Computed values

With r2SCAN+rVV10, we obtain for InSbSe3 (space group Pnma) a cell volume per atom of 27.1 Å³ per atom. With r2SCAN, we obtain for RhAsO4 (space group I4_1md, no. 109) a cell volume per atom of 10.0 Å³ per atom. Calculations on PbBi4Te7 (space group P-3m1) with r2SCAN+rVV10 yield a cell volume per atom of 34.8 Å³ per atom. With r2SCAN, we obtain for Sc8N5 (space group R-3m, no. 166) a cell volume per atom of 14.6 Å³ per atom. Calculations on Li2MnSnS4 (space group Pc, no. 7) with r2SCAN yield a cell volume per atom of 22.1 Å³ per atom. Experimentally, GaTe (C2/m) has a volume of 29.94 Å³/atom (diffraction). With r2SCAN+rVV10, we obtain for GaTe (space group R3m, no. 160) a cell volume per atom of 30.4 Å³ per atom. Calculations on Cu2GaAlTe4 (space group I-4, no. 82) with r2SCAN+rVV10 yield a cell volume per atom of 27.0 Å³ per atom. Calculations on ZnAlCr4S8 (space group F-43m) with r2SCAN yield a cell volume per atom of 17.9 Å³ per atom.